According to r2SCAN, CoAu3Sn4 (P-3m1) has a lattice constant a of 4.180 Å, a lattice constant c of 11.11 Å, a density of 11.11 g/cm³ and a mean distance to the nearest neighbour of 2.694 Å.
According to r2SCAN, PdIn6 (P4/mmm) has a lattice constant a of 4.532 Å, a lattice constant c of 8.369 Å, a density of 7.685 g/cm³ and a mean distance to the nearest neighbour of 2.910 Å.
Experimentally, RhSn4 (P3121) at ambient pressure has a = 6.784, c = 8.616 Å (single crystal, 300 K, X-ray diffraction). According to r2SCAN, RhSn4 (P3121) (at 2 GPa) has a lattice constant a of 6.777 Å, a lattice constant c of 8.596 Å, a density of 8.416 g/cm³, a mean distance to the nearest neighbour of 2.745 Å, a shortest distance from Rh to its first shell of neighbours of 2.712 Å and a longest distance from Rh to its first shell of neighbours of 2.838 Å.
At the r2SCAN level, SrNiPb2 (Cmcm) (at 1.5 GPa) shows a lattice constant a of 4.729 Å, a lattice constant b of 18.61 Å, a lattice constant c of 4.725 Å, a density of 8.959 g/cm³, a mean distance to the nearest neighbour of 2.801 Å and a shortest distance from Sr to its first shell of neighbours of 3.515 Å.